Relaxed structures from a DFT study of vanadium (V, which isn't a vacancy) on Pb's site in Pb2ZrTiO6 (R3m)

They can include metastable forms and reference structures, such as a clean host or a free molecule. Learned potentials proposed many of the starting structures, and made any amorphous part.

A periodic cell (O36Pb11Ti6VZr6, charge -1), relaxed in r2SCAN with forces of up to 0.13 eV/Å left:
60
Lattice="5.7339 -6.621 -4.7477 -2.867 8.2762 -4.7477 5.7339 6.621 4.7477" pbc="T T T"
O 4.13 2.455 -7.674
Ti 2.902 1.666 -6.34
O 4.293 0.782 -5.37
O 4.167 5.872 -5.359
O 5.856 -1.725 -5.203
O 2.84 3.279 -5.247
O 6.964 5.652 -5.22
O 1.28 5.774 -5.196
Pb 0.246 3.2 -4.971
Pb 5.856 3.375 -4.825
V -1.727 7.64 -4.333
Zr 5.63 0.029 -3.918
Zr 2.931 4.95 -3.911
Zr 8.65 4.92 -3.896
O 8.534 6.784 -2.974
O 7.193 -0.822 -2.875
O 7.157 4.021 -2.875
O 4.466 4.146 -2.868
O 2.888 6.746 -2.863
O 4.149 9.155 -2.916
O 4.254 -0.954 -2.837
O 5.773 1.737 -2.827
O 1.454 4.078 -2.831
O -1.269 4.24 -2.794
O 1.447 9.095 -2.777
Pb 5.84 -3.103 -2.554
O 7.078 9.069 -2.632
Pb 8.347 1.566 -2.509
Pb 2.595 1.687 -2.545
Pb 0.217 6.431 -2.53
Pb 5.839 6.67 -2.427
Ti 2.835 -1.651 -1.512
Ti 8.674 -1.67 -1.509
Ti -0.047 3.273 -1.505
Ti 5.693 3.311 -1.495
Ti 2.882 8.247 -1.503
O 7.152 2.48 -0.565
O 1.49 2.551 -0.59
O 4.368 7.492 -0.585
O 2.906 9.953 -0.571
O 4.114 12.547 -0.574
O 8.44 -0.01 -0.53
O 2.769 0.063 -0.542
O 10.04 2.518 -0.533
O 4.339 2.581 -0.46
O 5.847 4.987 -0.543
O 7.191 7.446 -0.518
O 1.532 7.492 -0.451
Pb 5.899 -0.024 -0.1
Pb 2.657 4.905 -0.096
Pb 8.468 4.967 -0.065
Zr 8.724 1.626 0.821
Zr 2.88 1.661 0.842
Zr 5.662 6.591 0.905
O 2.683 3.441 1.889
O 8.427 3.391 1.869
O 7.285 5.843 1.856
O 5.829 8.4 1.862
O 4.187 5.746 1.963
Pb 5.888 3.065 2.148

A periodic cell (O36Pb11Ti6VZr6, atomic moments summing to 2.6 μB), relaxed in r2SCAN:
60
Lattice="5.7339 -6.621 -4.7477 -2.867 8.2762 -4.7477 5.7339 6.621 4.7477" pbc="T T T"
O 4.084 2.521 -7.661
Ti 2.891 1.714 -6.279
O 4.26 5.763 -5.351
O 5.797 -1.664 -5.306
O 4.312 0.837 -5.334
O 1.344 5.78 -5.267
O 2.801 3.25 -5.224
O 7.051 5.716 -5.243
Pb 0.127 3.338 -4.83
Pb 5.798 3.372 -4.818
V -1.922 7.711 -4.4
Zr 5.66 0.032 -3.913
Zr 8.621 4.903 -3.892
Zr 2.938 4.992 -3.907
O 7.17 -0.918 -2.886
O 5.854 1.735 -2.859
O 0.152 1.779 -2.886
O 4.384 4.031 -2.856
O 1.387 4.147 -2.867
O 2.854 6.725 -2.855
O 8.643 6.737 -2.936
O 4.139 9.131 -2.909
O 4.201 -0.906 -2.837
O 7.113 4.089 -2.827
O 1.434 9.028 -2.81
O 7.057 8.959 -2.656
Pb 5.923 -3.149 -2.55
Pb 8.406 1.624 -2.46
Pb 2.703 1.775 -2.497
Pb 0.251 6.508 -2.453
Pb 5.858 6.747 -2.459
Ti 2.91 -1.702 -1.591
Ti 8.688 -1.646 -1.492
Ti -0.044 3.275 -1.499
Ti 5.698 3.325 -1.488
Ti 2.906 8.283 -1.524
O 7.156 2.469 -0.556
O 1.503 2.593 -0.591
O 7.247 7.288 -0.558
O 4.371 7.506 -0.592
O 2.849 9.931 -0.562
O 4.183 12.499 -0.592
O 2.663 -0.032 -0.511
O 8.447 -0.01 -0.537
O 4.338 2.412 -0.529
O 10.065 2.486 -0.513
O 5.742 4.925 -0.506
O 1.508 7.404 -0.528
Pb 5.835 0.095 -0.079
Pb 2.735 4.971 -0.074
Pb 8.465 5.082 -0.142
Zr 8.718 1.635 0.848
Zr 2.883 1.67 0.863
Zr 5.683 6.618 0.896
O 7.231 5.725 1.84
O 2.776 3.414 1.883
O 8.47 3.366 1.933
O 4.172 5.776 1.937
O 4.408 10.709 1.896
Pb 5.902 3.26 2.206

A periodic cell (O78Pb25Ti13VZr13, charge +3), relaxed in r2SCAN:
130
Lattice="11.4679 -3.3105 4.7477 8.6009 1.6552 -9.4954 2.867 8.2762 9.4954" pbc="T T T"
O 9.962 2.537 -7.383
Ti 8.615 1.66 -6.23
O 12.908 0.738 -5.369
O 7.134 0.76 -5.378
O 9.959 0.76 -5.315
O 8.41 3.261 -5.28
Pb 11.458 3.38 -4.848
Zr 11.435 0.004 -3.877
Zr 8.597 4.998 -3.882
Zr 16.925 -0.021 -3.816
O 18.699 -0.898 -3.086
O 17.444 1.719 -3.011
O 12.875 -0.97 -2.854
O 9.996 3.942 -2.856
O 7.018 4.153 -2.894
O 12.714 4.217 -2.892
O 5.771 1.735 -2.832
O 11.552 1.737 -2.837
O 15.574 -0.77 -2.696
Pb 11.732 6.57 -2.561
Pb 14.236 1.739 -2.465
Pb 8.645 1.757 -2.418
Ti 14.295 -1.7 -1.456
Ti 5.759 3.296 -1.486
Ti 11.445 3.32 -1.507
Ti 17.234 3.343 -1.525
O 3.016 -0.016 -0.567
O 15.843 2.293 -0.617
O 18.67 2.484 -0.601
O 12.973 2.633 -0.611
O 11.305 5.009 -0.586
O 13.031 7.281 -0.58
O 8.553 -0.056 -0.477
O 14.074 -0.031 -0.484
O 10.099 2.409 -0.508
O 4.385 2.455 -0.529
O 7.248 2.574 -0.549
O 17.088 4.861 -0.454
O 10.132 7.808 -0.472
Pb 11.592 -0.149 -0.286
Pb 17.275 0.024 -0.061
Pb 5.635 0.072 -0.084
Pb 14.432 5.044 -0.135
Pb 8.575 4.873 -0.044
Zr 2.666 1.563 0.836
Zr 14.41 1.707 0.799
Zr 11.499 6.593 0.803
Zr 8.643 1.584 0.939
O 11.384 8.509 1.66
O 11.59 -1.424 1.824
O 2.996 3.359 1.843
O 14.534 3.453 1.849
O 15.774 0.731 1.911
O 4.346 0.778 1.857
O 7.016 0.874 1.886
O 12.704 1.103 1.861
O 8.727 3.411 1.879
O 7.247 5.73 1.913
O 12.904 5.691 1.923
O 9.949 5.845 1.863
O 15.607 5.919 1.882
O 20.117 3.408 1.975
Pb 8.409 -1.702 2.093
O 18.666 5.837 2.061
O 9.908 0.591 2.179
Pb 5.489 3.122 2.18
Pb 11.432 3.517 2.24
Pb 14.486 -1.67 2.29
Pb 17.123 3.238 2.295
Pb 8.467 8.008 2.329
Pb 14.394 8.219 2.289
Ti 11.671 0.181 3.007
Ti 19.98 4.903 3.113
Ti 5.702 -0.005 3.207
Ti 8.569 4.888 3.249
Ti 14.315 4.93 3.228
O 11.649 -3.057 4.112
O 7.263 -0.805 4.118
O 13.018 -0.634 4.124
O 5.616 1.595 4.199
O 17.161 1.687 4.182
O 12.948 4.025 4.154
O 4.305 4.125 4.18
O 10.097 4.195 4.168
O 15.858 4.26 4.178
O 8.539 6.585 4.191
O 14.322 6.59 4.195
O 11.28 1.522 4.299
O 7.261 4.043 4.255
O 18.727 4.165 4.265
O 20.336 6.715 4.262
Pb 8.663 1.69 4.633
Pb 14.359 1.533 4.706
Pb 16.949 6.467 4.652
Pb 5.769 6.597 4.712
Pb 11.452 6.583 4.723
V 21.996 6.188 5.033
Zr 5.781 3.267 5.59
Zr 11.483 3.264 5.613
Zr 17.182 3.269 5.65
Zr 8.632 8.295 5.602
O 5.724 5.016 6.602
O 11.576 5.021 6.625
O 4.419 7.329 6.62
O 10.064 7.265 6.64
O 7.111 7.354 6.603
O 7.151 2.26 6.68
O 12.913 2.307 6.676
O 15.634 2.492 6.662
O 9.871 2.55 6.654
O 17.229 5.051 6.663
O 12.776 7.466 6.678
Pb 11.414 -0.007 7.015
Pb 8.671 5.108 6.984
Pb 14.331 4.91 7.077
Ti 14.337 1.633 8.002
Ti 5.755 6.631 7.995
Ti 11.497 6.64 8.003
O 10.124 5.643 8.946
O 7.234 5.785 8.89
O 15.688 5.755 8.943
O 12.961 0.683 8.962
O 14.222 3.27 8.98
O 12.914 5.789 8.953
O 18.55 5.78 9.012
Pb 11.655 3.452 9.278
Zr 8.6 4.948 10.334
Zr 14.363 5.002 10.511
O 12.706 4.181 11.288
O 8.695 6.74 11.316

A periodic cell (O78Pb25Ti13VZr13, charge +1, atomic moments summing to 1.8 μB), relaxed in r2SCAN with forces of up to 0.13 eV/Å left:
130
Lattice="11.4679 -3.3105 4.7477 8.6009 1.6552 -9.4954 2.867 8.2762 9.4954" pbc="T T T"
O 10.123 2.291 -7.568
Ti 8.663 1.616 -6.209
O 7.134 0.883 -5.405
O 8.571 3.336 -5.414
O 12.909 0.88 -5.297
O 9.991 0.818 -5.188
O 15.788 0.842 -5.248
Pb 11.572 3.291 -4.77
Zr 17.415 -0.105 -3.91
Zr 8.644 4.943 -3.875
Zr 11.524 -0.016 -3.842
O 19.106 -1.061 -3.314
O 13.107 -0.817 -2.863
O 17.361 1.661 -2.853
O 5.812 1.756 -2.906
O 12.863 4.047 -2.902
O 7.13 4.065 -2.876
O 10.169 4.089 -2.888
O 15.882 -0.961 -2.848
O 11.511 1.735 -2.833
Pb 14.441 1.616 -2.463
Pb 8.56 1.673 -2.458
Pb 11.465 6.652 -2.435
Ti 14.359 -1.659 -1.5
Ti 5.736 3.297 -1.507
Ti 11.519 3.287 -1.518
Ti 17.241 3.297 -1.514
O 8.666 0.001 -0.562
O 14.436 -0.013 -0.565
O 4.328 2.403 -0.586
O 7.186 2.431 -0.582
O 10.077 2.54 -0.553
O 12.944 2.473 -0.562
O 15.829 2.473 -0.557
O 18.698 2.555 -0.561
O 11.609 5.02 -0.612
O 2.473 0.044 -0.475
O 9.922 7.377 -0.487
O 12.635 7.827 -0.509
Pb 5.848 0.016 -0.018
Pb 17.23 -0.027 -0.035
Pb 11.501 0.054 -0.034
Pb 14.371 4.888 -0.026
Pb 8.568 5 -0.033
V 12.114 9.591 0.46
Zr 14.389 1.641 0.885
Zr 2.957 1.692 0.89
Zr 8.649 1.693 0.874
Zr 11.481 6.557 0.872
O 4.468 0.774 1.847
O 10.212 0.864 1.838
O 18.736 5.714 1.799
O 13.063 5.759 1.83
O 11.51 -1.538 1.893
O 7.171 0.735 1.89
O 12.885 0.742 1.877
O 15.899 0.763 1.899
O 2.873 3.404 1.925
O 8.552 3.424 1.9
O 14.343 3.396 1.88
O 20.065 3.383 1.891
O 9.996 5.719 1.915
O 15.749 5.705 1.913
O 7.296 5.808 1.884
O 11.673 8.331 1.91
Pb 8.53 -1.634 2.295
Pb 14.182 -1.639 2.312
Pb 11.49 3.283 2.307
Pb 17.274 3.334 2.301
Pb 8.553 8.227 2.316
Pb 14.482 8.186 2.319
Pb 5.814 3.328 2.358
Ti 5.776 0.009 3.282
Ti 11.482 -0.01 3.257
Ti 8.627 4.968 3.283
Ti 14.376 4.958 3.258
Ti 20.11 4.953 3.252
O 9.969 -0.722 4.1
O 19.959 6.646 4.102
O 12.902 -0.748 4.241
O 17.27 1.616 4.199
O 5.765 1.685 4.175
O 11.496 1.687 4.168
O 10.035 4.127 4.185
O 15.737 4.067 4.2
O 4.324 4.152 4.23
O 7.164 4.188 4.225
O 12.901 4.172 4.181
O 18.58 4.171 4.153
O 8.662 6.619 4.228
O 14.38 6.622 4.189
Pb 8.627 1.546 4.702
Pb 14.326 1.682 4.718
Pb 11.501 6.643 4.71
Pb 17.376 6.633 4.702
Pb 5.64 6.705 4.677
Zr 11.497 3.309 5.602
Zr 17.202 3.307 5.619
Zr 5.781 3.346 5.678
Zr 8.575 8.256 5.658
O 4.436 7.471 6.539
O 7.262 2.349 6.614
O 15.714 2.412 6.649
O 9.952 2.47 6.616
O 13.013 2.458 6.626
O 11.35 5.066 6.626
O 17.211 5.059 6.634
O 10.21 7.497 6.594
O 12.916 7.288 6.657
O 5.602 5.056 6.804
O 7.098 7.444 6.796
Pb 8.823 4.893 7
Pb 11.525 0.056 7.052
Pb 14.377 4.969 7.068
Ti 14.387 1.651 8.024
Ti 5.737 6.636 7.995
Ti 11.511 6.644 7.997
O 12.922 0.865 8.94
O 8.609 3.339 8.878
O 14.421 3.329 8.936
O 12.875 5.746 8.947
O 15.774 5.816 8.908
O 9.98 5.866 8.889
O 18.611 5.703 8.96
O 6.993 5.877 9.11
Pb 11.458 3.246 9.456
Zr 8.611 4.964 10.352
Zr 14.294 4.98 10.397
O 12.859 4.027 11.422
O 8.667 6.684 11.434

A periodic cell (O78Pb25Ti13VZr13, charge -1), relaxed in r2SCAN:
130
Lattice="11.4679 -3.3105 4.7477 8.6009 1.6552 -9.4954 2.867 8.2762 9.4954" pbc="T T T"
O 9.872 2.397 -7.766
Ti 8.638 1.668 -6.285
O 10.111 0.795 -5.402
O 7.294 0.697 -5.306
O 8.737 3.291 -5.306
O 13.02 0.856 -5.195
Pb 11.479 3.303 -4.78
Zr 11.491 0.006 -3.885
Zr 17.346 -0.048 -3.858
Zr 8.599 4.955 -3.889
O 15.653 -0.795 -2.928
O 5.784 1.766 -2.876
O 11.401 1.78 -2.905
O 17.168 1.751 -2.896
O 7.074 4.12 -2.885
O 12.817 4.091 -2.875
O 10.147 4.176 -2.853
O 12.965 -0.86 -2.805
O 18.589 -0.882 -2.6
Pb 14.476 1.548 -2.495
Pb 11.376 6.509 -2.453
Pb 8.627 1.632 -2.437
Ti 14.342 -1.659 -1.501
Ti 5.759 3.327 -1.496
Ti 11.511 3.278 -1.504
Ti 17.215 3.33 -1.516
O 8.568 0.013 -0.574
O 14.402 0 -0.571
O 2.764 0.115 -0.564
O 12.917 2.448 -0.594
O 7.205 2.508 -0.582
O 10.055 2.455 -0.581
O 15.8 2.476 -0.569
O 18.654 2.46 -0.605
O 17.217 4.97 -0.566
O 9.952 7.307 -0.593
O 12.779 7.49 -0.558
O 4.359 2.484 -0.532
O 11.508 4.93 -0.539
Pb 17.186 0.014 -0.051
Pb 5.765 0.034 -0.009
Pb 11.462 0.012 -0.032
Pb 8.573 4.991 -0.034
Pb 14.345 4.963 -0.002
V 12.663 9.251 0.333
Zr 2.884 1.701 0.877
Zr 8.619 1.678 0.872
Zr 14.349 1.675 0.856
Zr 11.453 6.598 0.869
O 11.489 8.458 1.736
O 7.054 0.842 1.85
O 12.82 0.796 1.84
O 14.301 3.424 1.843
O 20.054 3.417 1.845
O 11.515 -1.539 1.9
O 4.329 0.708 1.892
O 15.824 0.745 1.896
O 10.122 0.772 1.867
O 2.873 3.42 1.93
O 8.618 3.415 1.889
O 7.245 5.737 1.866
O 15.722 5.711 1.902
O 18.731 5.74 1.873
O 9.936 5.778 1.912
O 13.018 5.817 1.89
Pb 8.618 -1.674 2.342
Pb 14.328 -1.516 2.304
Pb 5.787 3.34 2.33
Pb 11.465 3.28 2.327
Pb 17.254 3.354 2.317
Pb 14.53 8.196 2.293
Pb 8.675 8.342 2.315
Ti 5.779 0.014 3.278
Ti 11.484 -0.012 3.264
Ti 8.613 4.994 3.262
Ti 14.347 4.962 3.282
Ti 20.102 4.971 3.261
O 11.442 1.684 4.148
O 7.236 -0.773 4.16
O 10.052 -0.787 4.208
O 13.003 -0.65 4.166
O 5.758 1.697 4.161
O 17.248 1.665 4.182
O 12.904 4.09 4.159
O 15.759 4.078 4.171
O 4.305 4.182 4.21
O 7.147 4.172 4.172
O 10.029 4.161 4.203
O 18.608 4.159 4.16
O 8.575 6.629 4.191
O 20.009 6.62 4.194
O 14.35 6.531 4.296
Pb 8.633 1.608 4.707
Pb 14.311 1.688 4.708
Pb 5.757 6.591 4.74
Pb 11.478 6.699 4.709
Pb 17.294 6.655 4.711
Zr 5.753 3.306 5.644
Zr 17.202 3.326 5.629
Zr 11.465 3.353 5.624
Zr 8.611 8.291 5.631
O 9.991 2.389 6.624
O 12.972 2.406 6.601
O 7.288 2.453 6.629
O 15.679 2.471 6.646
O 5.764 5.054 6.642
O 17.223 5.097 6.615
O 4.409 7.396 6.617
O 7.115 7.414 6.632
O 10.111 7.36 6.628
O 12.794 7.464 6.623
O 11.53 5.071 6.655
Pb 11.513 0.109 7.052
Pb 8.538 5.05 7.082
Pb 14.35 5.018 7.085
Ti 14.365 1.685 8.007
Ti 11.476 6.623 8.004
Ti 5.704 6.653 7.981
O 12.89 0.884 8.929
O 14.313 3.35 8.931
O 10.04 5.799 8.934
O 18.722 5.849 8.887
O 12.937 5.851 8.949
O 7.144 5.83 8.995
O 15.816 5.795 8.96
Pb 11.493 3.303 9.463
Zr 8.626 4.968 10.376
Zr 14.347 4.966 10.424
O 12.808 4.092 11.39
O 8.681 6.723 11.398

A periodic cell (O78Pb25Ti13VZr13, charge -3, atomic moments summing to 1.6 μB), relaxed in r2SCAN:
130
Lattice="11.4679 -3.3105 4.7477 8.6009 1.6552 -9.4954 2.867 8.2762 9.4954" pbc="T T T"
O 9.869 2.58 -7.569
Ti 8.64 1.634 -6.342
O 10.022 0.785 -5.326
O 15.761 0.85 -5.336
O 7.097 0.91 -5.252
O 12.918 0.898 -5.23
O 8.59 3.343 -5.229
Pb 11.452 3.314 -4.748
Zr 11.442 0.012 -3.863
Zr 17.283 -0.032 -3.883
Zr 8.594 4.967 -3.867
O 15.652 -0.822 -2.887
O 11.357 1.778 -2.865
O 17.061 1.78 -2.883
O 7.06 4.126 -2.863
O 12.805 4.064 -2.876
O 12.971 -0.807 -2.829
O 5.725 1.773 -2.82
O 10.13 4.203 -2.823
O 18.614 -0.742 -2.639
Pb 14.438 1.549 -2.466
Pb 8.558 1.633 -2.414
Pb 11.412 6.591 -2.42
Ti 14.304 -1.659 -1.497
Ti 5.689 3.293 -1.519
Ti 11.481 3.291 -1.484
Ti 17.189 3.308 -1.502
O 14.367 0.027 -0.558
O 7.197 2.503 -0.564
O 12.879 2.467 -0.56
O 18.588 2.465 -0.573
O 17.252 4.987 -0.559
O 9.894 7.305 -0.563
O 12.726 7.552 -0.571
O 8.614 0.032 -0.547
O 2.764 0.083 -0.539
O 4.353 2.531 -0.451
O 10.035 2.507 -0.526
O 15.724 2.572 -0.548
O 11.534 4.96 -0.535
Pb 17.407 -0.13 -0.14
Pb 5.717 0.047 -0.004
Pb 11.449 0.036 -0.021
Pb 8.513 4.941 -0.032
Pb 14.268 4.917 -0.02
V 12.637 9.27 0.578
Zr 14.367 1.626 0.868
Zr 2.86 1.699 0.87
Zr 8.586 1.669 0.876
Zr 11.419 6.613 0.863
Zr 17.173 6.602 0.861
O 12.792 0.831 1.85
O 11.531 -1.538 1.925
O 4.349 0.776 1.907
O 7.052 0.787 1.863
O 10.119 0.813 1.904
O 8.523 3.411 1.915
O 14.218 3.433 1.86
O 2.797 3.456 1.918
O 19.923 3.453 1.867
O 9.935 5.715 1.915
O 15.689 5.714 1.909
O 7.252 5.808 1.881
O 12.999 5.849 1.884
O 18.768 5.877 1.86
O 11.271 8.393 1.905
O 15.822 0.867 2.006
Pb 8.442 -1.7 2.315
Pb 14.129 -1.675 2.301
Pb 11.501 3.245 2.311
Pb 17.232 3.205 2.328
Pb 5.751 3.401 2.319
Pb 14.531 8.121 2.343
Pb 8.664 8.293 2.343
Ti 8.609 4.984 3.247
Ti 5.716 0.049 3.268
Ti 11.422 -0.009 3.264
Ti 14.314 4.938 3.266
Ti 20.059 4.969 3.273
O 12.973 -0.678 4.182
O 5.759 1.696 4.187
O 11.508 1.704 4.184
O 17.302 1.696 4.21
O 4.256 4.137 4.212
O 9.983 4.141 4.237
O 15.692 4.066 4.201
O 7.1 4.222 4.191
O 12.833 4.181 4.17
O 18.544 4.243 4.174
O 20.017 6.646 4.196
O 8.645 6.653 4.205
O 10.01 -0.722 4.253
O 14.349 6.579 4.252
Pb 8.586 1.649 4.728
Pb 14.255 1.634 4.697
Pb 5.684 6.635 4.709
Pb 11.452 6.649 4.721
Pb 17.241 6.623 4.741
Zr 5.71 3.332 5.632
Zr 11.432 3.321 5.627
Zr 17.168 3.323 5.624
Zr 8.568 8.29 5.633
O 9.95 2.401 6.633
O 7.271 2.545 6.638
O 13.016 2.54 6.632
O 5.626 5.074 6.65
O 11.43 5.082 6.643
O 17.144 5.104 6.63
O 4.432 7.507 6.591
O 10.136 7.47 6.64
O 15.722 2.41 6.674
O 7.11 7.362 6.666
O 12.823 7.382 6.652
Pb 11.49 -0.092 7.074
Pb 8.537 4.982 7.066
Pb 14.281 4.993 7.09
Ti 14.315 1.677 7.988
Ti 5.694 6.634 7.965
Ti 11.42 6.629 7.99
O 9.966 5.854 8.929
O 15.731 5.857 8.95
O 12.848 0.916 8.954
O 14.379 3.35 8.962
O 7.094 5.785 8.985
O 12.867 5.795 8.987
O 18.599 5.796 8.955
Pb 11.426 3.29 9.464
Zr 14.272 4.973 10.398
O 12.832 4.023 11.417
O 8.596 6.72 11.387

A periodic cell (O78Pb25Ti13VZr13, charge -2, atomic moments summing to 2.5 μB), relaxed in r2SCAN:
130
Lattice="11.4679 -3.3105 4.7477 8.6009 1.6552 -9.4954 2.867 8.2762 9.4954" pbc="T T T"
O 9.86 2.585 -7.599
Ti 8.663 1.639 -6.346
O 10.062 0.82 -5.336
O 12.958 0.843 -5.253
O 8.539 3.341 -5.265
O 7.161 0.819 -5.248
Pb 11.485 3.302 -4.77
Zr 11.455 0.007 -3.872
Zr 17.293 -0.032 -3.877
Zr 8.621 4.969 -3.874
O 12.935 -0.896 -2.851
O 15.63 -0.804 -2.908
O 11.453 1.764 -2.88
O 17.167 1.76 -2.896
O 7.066 4.142 -2.871
O 12.787 4.112 -2.896
O 5.78 1.766 -2.838
O 10.106 4.098 -2.847
O 18.569 -0.871 -2.655
Pb 14.433 1.609 -2.466
Pb 8.582 1.695 -2.433
Pb 11.47 6.618 -2.433
Ti 14.346 -1.65 -1.506
Ti 5.712 3.315 -1.513
Ti 11.497 3.298 -1.5
Ti 17.216 3.328 -1.518
O 8.545 0.008 -0.582
O 14.301 0.012 -0.584
O 2.752 0.092 -0.572
O 10.058 2.45 -0.565
O 7.207 2.516 -0.582
O 12.921 2.499 -0.583
O 15.764 2.493 -0.586
O 18.625 2.497 -0.583
O 11.479 4.953 -0.561
O 17.193 4.975 -0.57
O 9.947 7.343 -0.578
O 12.775 7.516 -0.57
O 4.355 2.49 -0.505
Pb 17.416 -0.061 -0.124
Pb 5.742 0.037 -0.022
Pb 11.499 0.052 -0.035
Pb 14.341 4.917 -0.02
Pb 8.569 4.979 -0.034
V 12.653 9.254 0.558
Zr 14.392 1.636 0.864
Zr 2.876 1.686 0.864
Zr 8.609 1.668 0.868
Zr 11.456 6.598 0.857
O 7.054 0.81 1.85
O 12.799 0.837 1.834
O 14.333 3.417 1.84
O 11.557 -1.537 1.891
O 4.349 0.746 1.889
O 10.109 0.751 1.864
O 15.825 0.771 1.947
O 2.874 3.447 1.897
O 8.593 3.392 1.894
O 20.012 3.442 1.855
O 7.218 5.709 1.869
O 9.906 5.749 1.88
O 12.98 5.755 1.873
O 15.68 5.756 1.884
O 18.735 5.784 1.863
O 11.323 8.368 1.905
Pb 8.57 -1.685 2.334
Pb 14.229 -1.626 2.307
Pb 11.48 3.28 2.312
Pb 17.267 3.272 2.316
Pb 5.776 3.369 2.311
Pb 14.572 8.143 2.331
Pb 8.756 8.355 2.302
Ti 8.616 4.994 3.248
Ti 5.752 0.032 3.258
Ti 11.456 -0.008 3.259
Ti 14.336 4.941 3.261
Ti 20.091 4.967 3.262
O 7.195 -0.791 4.15
O 10.028 -0.794 4.19
O 12.982 -0.658 4.162
O 5.725 1.685 4.168
O 11.424 1.679 4.15
O 17.223 1.678 4.185
O 12.893 4.09 4.156
O 15.751 4.112 4.172
O 4.297 4.171 4.18
O 7.145 4.165 4.181
O 10.034 4.161 4.183
O 18.6 4.162 4.162
O 8.595 6.626 4.191
O 14.316 6.569 4.225
O 19.986 6.628 4.189
Pb 8.614 1.637 4.718
Pb 14.302 1.654 4.703
Pb 5.744 6.643 4.707
Pb 17.257 6.642 4.726
Pb 11.439 6.69 4.713
Zr 5.743 3.328 5.626
Zr 11.462 3.33 5.627
Zr 17.2 3.327 5.622
Zr 8.596 8.309 5.621
O 7.237 2.441 6.625
O 9.932 2.445 6.613
O 12.967 2.426 6.611
O 15.671 2.492 6.648
O 5.68 5.065 6.641
O 11.465 5.069 6.632
O 17.186 5.09 6.614
O 4.401 7.423 6.581
O 7.083 7.409 6.628
O 10.084 7.359 6.623
O 12.783 7.424 6.629
Pb 11.517 -0.039 7.073
Pb 14.39 5.009 7.059
Pb 8.615 5.051 7.057
Ti 14.346 1.676 7.984
Ti 5.727 6.634 7.959
Ti 11.479 6.635 7.999
O 12.891 0.847 8.932
O 14.298 3.337 8.934
O 10.018 5.798 8.914
O 15.774 5.784 8.922
O 18.631 5.825 8.929
O 7.148 5.829 8.956
O 12.895 5.828 8.952
Pb 11.486 3.301 9.462
Zr 8.614 4.956 10.352
Zr 14.32 4.976 10.393
O 12.813 4.086 11.394
O 8.621 6.721 11.374

A periodic cell (O78Pb25Ti13VZr13, atomic moments summing to 2.7 μB), relaxed in r2SCAN:
130
Lattice="11.4679 -3.3105 4.7477 8.6009 1.6552 -9.4954 2.867 8.2762 9.4954" pbc="T T T"
O 9.705 2.511 -7.781
Ti 8.597 1.671 -6.238
O 10.074 0.825 -5.416
O 7.226 0.736 -5.293
O 12.965 0.749 -5.291
O 8.646 3.276 -5.26
Pb 11.464 3.349 -4.757
V 19.557 -1.378 -4.307
Zr 11.438 0.016 -3.88
Zr 8.582 4.95 -3.86
Zr 17.104 0.055 -3.847
O 12.904 -0.919 -2.85
O 15.587 -0.818 -2.874
O 5.772 1.749 -2.85
O 11.452 1.77 -2.887
O 17.202 1.796 -2.89
O 7.032 4.138 -2.86
O 12.809 4.103 -2.853
O 10.114 4.127 -2.812
O 18.547 -0.81 -2.661
Pb 8.619 1.608 -2.392
Pb 14.282 1.683 -2.413
Pb 11.424 6.566 -2.442
Ti 14.338 -1.656 -1.481
Ti 5.747 3.3 -1.466
Ti 11.46 3.315 -1.459
Ti 17.183 3.323 -1.475
O 2.895 -0.003 -0.576
O 8.555 -0.007 -0.556
O 15.769 2.44 -0.554
O 7.202 2.513 -0.553
O 12.918 2.479 -0.585
O 18.629 2.455 -0.577
O 10.019 7.26 -0.639
O 12.937 7.37 -0.575
O 14.253 -0.001 -0.544
O 4.359 2.421 -0.52
O 10.069 2.413 -0.527
O 11.483 4.924 -0.498
O 17.199 4.94 -0.506
Pb 5.67 0.025 -0.035
Pb 11.502 -0.03 -0.03
Pb 17.164 0.024 -0.011
Pb 8.627 5.005 -0.023
Pb 14.325 5.034 -0.017
Zr 2.778 1.606 0.872
Zr 8.594 1.65 0.909
Zr 14.319 1.672 0.901
Zr 17.248 6.619 0.911
Zr 11.472 6.698 0.868
O 11.267 8.527 1.698
O 20.048 3.415 1.846
O 11.545 -1.567 1.884
O 4.269 0.714 1.93
O 15.781 0.722 1.911
O 6.995 0.833 1.856
O 12.705 0.883 1.859
O 2.892 3.37 1.886
O 8.697 3.389 1.907
O 14.314 3.439 1.879
O 7.226 5.676 1.89
O 9.931 5.821 1.901
O 12.96 5.807 1.92
O 15.666 5.791 1.891
O 9.97 0.597 1.983
O 18.731 5.77 1.992
Pb 14.414 -1.684 2.309
Pb 8.758 -1.602 2.307
Pb 5.676 3.311 2.309
Pb 11.485 3.329 2.323
Pb 17.279 3.324 2.348
Pb 14.453 8.236 2.292
Pb 8.662 8.289 2.298
Ti 5.741 0 3.239
Ti 11.511 -0.033 3.281
Ti 8.604 4.968 3.252
Ti 14.333 4.956 3.259
Ti 20.119 4.978 3.296
O 7.256 -0.829 4.105
O 13.048 -0.689 4.127
O 5.711 1.621 4.202
O 11.385 1.621 4.201
O 17.161 1.656 4.193
O 4.302 4.13 4.188
O 7.188 4.078 4.179
O 12.903 4.111 4.183
O 18.673 4.106 4.213
O 10.043 4.168 4.216
O 15.794 4.174 4.188
O 8.539 6.606 4.201
O 14.355 6.604 4.21
O 10.255 -1.101 4.303
O 20.371 6.503 4.382
Pb 14.355 1.591 4.727
Pb 8.605 1.769 4.725
Pb 5.78 6.614 4.724
Pb 11.457 6.595 4.739
Pb 17.067 6.607 4.731
Zr 5.731 3.309 5.634
Zr 11.48 3.309 5.648
Zr 8.621 8.276 5.631
Zr 17.204 3.304 5.651
O 12.964 2.365 6.633
O 15.672 2.435 6.645
O 5.809 5.065 6.612
O 11.544 5.058 6.648
O 17.187 5.061 6.648
O 10.079 7.323 6.647
O 4.397 7.35 6.636
O 7.078 7.428 6.621
O 12.759 7.468 6.621
O 7.245 2.444 6.658
O 9.945 2.459 6.654
Pb 11.414 0.035 7.057
Pb 8.555 5.008 7.082
Pb 14.362 4.983 7.083
Ti 14.317 1.651 8.004
Ti 5.703 6.62 8.012
Ti 11.468 6.605 8.025
O 12.908 0.806 8.949
O 14.293 3.3 8.939
O 7.185 5.791 8.929
O 15.776 5.759 8.945
O 18.653 5.856 8.945
O 10.065 5.747 8.962
O 12.925 5.83 8.961
Pb 11.494 3.303 9.492
Zr 14.367 4.943 10.404
O 12.828 4.079 11.398
O 8.569 6.73 11.365
